First-principles data

La2PbHfO6 [R3] | GGA-PBEsol | hole effective mass (harmonic mean over directions): 2.987 m_0 | median optical transition energy: 6.896 eV
chalcopyrite CuGaS2 [I-42d], +1.5% uniaxial strain along [100] | GGA-PBEsol | hole effective mass (harmonic mean over directions): 0.341 m_0 | energy relative to the unstrained structure: 0.795 meV per atom | uniaxial tensile stress (negative in compression): 0.986 GPa; vs observed: unstrained CuGaS2 (I-42d): hole mass = 0.69 m_e (single crystal, Hall-effect analysis)
Sb3Cl14Br [#87] | r²SCAN (remark: doubtful) | hole effective mass (harmonic mean over directions): 5.543 m_0
cadmium aluminum oxide [#74], +1.5% equibiaxial strain in (001) | r²SCAN+SOC | hole effective mass (harmonic mean over directions): 1.112 m_0 | energy relative to the unstrained structure: 3.949 meV per atom | mean in-plane stress (negative in compression): 3.896 GPa
ordered BaAl0.5Ga0.5SnH [#156], ε_[0001] = +1.5%, uniaxial | GGA-PBEsol | hole effective mass (harmonic mean over directions): 0.253 m_0 | energy relative to the unstrained structure: 0.556 meV per atom | uniaxial tensile stress (negative in compression): 0.616 GPa
HfSiO4 [I41/amd], +0.5% uniaxial strain along [001] | GAM | hole effective mass (harmonic mean over directions): 2.426 m_0 | energy relative to the unstrained structure: 0.243 meV per atom | uniaxial tensile stress (negative in compression): 1.766 GPa
SrMg2Ti2O7 [P1] | r²SCAN (remark: doubtful) | hole effective mass (harmonic mean over directions): 1.793 m_0
ordered Cd0.8Hg0.2S0.6Te0.4 [#8] | r²SCAN (remark: doubtful) | hole effective mass (harmonic mean over directions): 0.207 m_0
C6H4Br2S [P21/c], at 1 GPa | SG4 | hole effective mass (harmonic mean over directions): 2.083 m_0
C30H20OTe [#2] | r²SCAN+D3(BJ) | hole effective mass (harmonic mean over directions): 3.318 m_0 | isotropic shear modulus μ (Hill approximation): 4.71 GPa | modulus of elasticity (Hill average): 12.29 GPa | Poisson's ratio (Voigt–Reuss–Hill average): 0.305
AGS [#166], strained +2.25% in shear between [11-20] and [1-100] | r²SCAN+rVV10 | hole effective mass (harmonic mean over directions): 0.564 m_0 | energy relative to the unstrained structure: 1.161 meV per atom | τ_shear: 0.824 GPa
Ga3AlN4 [P3m1], +1.6% uniaxial strain along [0001], other dimensions held | r²SCAN | hole effective mass (harmonic mean over directions): 0.622 m_0 | energy relative to the unstrained structure: 3.457 meV per atom | uniaxial tensile stress (negative in compression): 6.392 GPa